DFT results

In the lab, YAg (Pm-3m) shows a C44 of 37.2 GPa (300 K, experiment quoted from Morris et al. 2004). When YAg (Pm-3m) is calculated with optB88-vdW, the elastic constant C44 is 35.02 GPa, the isotropic Poisson ratio (VRH) is 0.320, the isotropic aggregate V_P is 4.029 km s⁻¹, the v_t (polycrystal) is 2.074 km s⁻¹ and the θ_D^el is 239.8 K.
When RuCoPdSi6 (I4mm) is calculated with PET-OMat-S (machine-learned potential), the elastic constant C44 is 47.22 GPa.
When InGaAlSb3 (P3m1) is calculated with DFT (PBEsol) (remark: doubtful), the elastic constant C44 is 22.57 GPa, the isotropic Poisson ratio (VRH) is 0.295, the theoretical Vickers hardness (H_v, empirical model) is 3.476 GPa, the isotropic aggregate V_P is 3.913 km s⁻¹, the v_t (polycrystal) is 2.108 km s⁻¹ and the θ_D^el is 223.5 K.
When YAlGaN3 (P3m1) is calculated with PET-OMAD-S (machine-learned potential), the elastic constant C44 is 70.48 GPa, the isotropic Poisson ratio (VRH) is 0.340, the isotropic aggregate V_P is 7.072 km s⁻¹, the v_t (polycrystal) is 3.486 km s⁻¹ and the θ_D^el is 529.9 K.
We ran PET-OMat-S (machine-learned potential) on MoRu2Ni2Al4 (P3m1) and found that its elastic constant C44 is 41.25 GPa and its isotropic Poisson ratio (VRH) is 0.440.
We ran SevenNet-0 (machine-learned potential) on Ni5Ge2Si3 (P4/mmm) (remark: doubtful: it relaxed to a cell whose proportions differ from the given one's by over 8%) and found that its elastic constant C44 is 4.05 GPa.
Experimentally, Mo (Im-3m) has a C44 of 109 GPa (bcc, single crystal), a Poisson's ratio of 0.307, a longitudinal speed of sound of 6250 m/s, or 6.25 km/s (bcc), a transverse speed of sound of 3350 m/s (bcc) and a Debye temperature of 460 K (bcc). When bcc molybdenum is calculated with r2SCAN+rVV10, the elastic constant C44 is 108.3 GPa, the isotropic Poisson ratio (VRH) is 0.300, the isotropic aggregate V_P is 6.642 km s⁻¹, the v_t (polycrystal) is 3.548 km s⁻¹ and the θ_D^el is 472.1 K.
We ran MACE-MPA-0 (machine-learned potential) on CoNiCu (I4mm) and found that its elastic constant C44 is 108.9 GPa, its isotropic Poisson ratio (VRH) is 0.302, its isotropic aggregate V_P is 5.580 km s⁻¹, its v_t (polycrystal) is 2.974 km s⁻¹ and its θ_D^el is 440.7 K.
We ran MACE-MPA-0 (machine-learned potential) on CoNiCu2 (P4mm) and found that its elastic constant C44 is 99.38 GPa, its isotropic Poisson ratio (VRH) is 0.304, its isotropic aggregate V_P is 5.362 km s⁻¹, its v_t (polycrystal) is 2.848 km s⁻¹ and its θ_D^el is 420.2 K.
When PbAl2HfO6 (P4/mmm) is calculated with MACE-MPA-0 (machine-learned potential), the elastic constant C44 is 116.8 GPa, the isotropic Poisson ratio (VRH) is 0.249, the isotropic aggregate V_P is 6.022 km s⁻¹, the v_t (polycrystal) is 3.482 km s⁻¹ and the θ_D^el is 524.9 K.
When SnSi5C4Ge2 (R3) is calculated with MACE-MPA-0 (machine-learned potential), the elastic constant C44 is 44.04 GPa, the isotropic Poisson ratio (VRH) is 0.326, the theoretical Vickers hardness (H_v, empirical model) is 7.479 GPa, the isotropic aggregate V_P is 6.694 km s⁻¹, the v_t (polycrystal) is 3.404 km s⁻¹ and the θ_D^el is 464.2 K.
We ran MACE-MPA-0 (machine-learned potential) on PbAl2TiO6 (P4/mmm) and found that its elastic constant C44 is 79.19 GPa, its isotropic Poisson ratio (VRH) is 0.286, its isotropic aggregate V_P is 6.597 km s⁻¹, its v_t (polycrystal) is 3.614 km s⁻¹ and its θ_D^el is 549.8 K.
In experiments on LaH2 (Fm-3m), the Debye temperature is 348 K (calorimetric, low-temperature heat capacity). When cubic lanthanum dihydride is calculated with DFT (PBE), the elastic constant C44 is 47.24 GPa, the isotropic Poisson ratio (VRH) is 0.271, the isotropic aggregate V_P is 4.568 km s⁻¹, the v_t (polycrystal) is 2.562 km s⁻¹ and the θ_D^el is 343.3 K.
We ran SevenNet-0 (machine-learned potential) on Sr2SbF (P4/mmm) and found that its elastic constant C44 is 12.79 GPa, its isotropic Poisson ratio (VRH) is 0.298, its isotropic aggregate V_P is 3.599 km s⁻¹, its v_t (polycrystal) is 1.931 km s⁻¹ and its θ_D^el is 206.6 K.
We ran PET-OMAD-S (machine-learned potential) on PtZnAl2 (P-3m1) and found that its elastic constant C44 is 31.16 GPa and its isotropic Poisson ratio (VRH) is 0.393.
When In2GaAlP4 (P3m1) is calculated with GFN1-xTB (tight binding), the elastic constant C44 is 23.90 GPa.